| Compound | Symmetry | Case | Method | Calculated smallest direct gap [eV] | observed |
|---|---|---|---|---|---|
| tetragonal PbTiO3 | P4mm | +1% biaxial strain in the (110) plane | r²SCAN | 2.632 | - |
| monoclinic LaTaO4 | P21/c | -1.5% uniaxial strain along [100] | GGA-PBEsol | 3.538 | - |
| KCdLuH6 | P3m1 | on the lattice of KMgLuH6 | optB86b-vdW | 1.445 | - |
| sphalerite-type CdTe | - | [110] axis strained uniaxially by +1.2% | revPBE+D3(BJ) | 0.741 | unstrained CdTe (F-43m): band gap = 1.44 eV (298 K) |
| Ge1 Si3 | P3m1, #156 | under biaxial strain of +3% in the (0001) plane | GW (G0W0 from PBE) | 0.621 | - |
| Ba2BiTaO6 | R-3 | -1% biaxial strain in the (0001) plane | HSE06@PBE | 3.836 | Ba2BiTaO6 (R-3): band gap = 3.2 eV (film, 40 nm, optical absorption) |
| Al1 B1 N2 | P-6m2, #187 | at 2 GPa | MS2 | 2.578 | - |
| C | Fd-3m | - | PBEsol0 | 7.716 | smallest direct gap = 7.3 eV (ultraviolet reflectance with Kramers-Kronig analysis) |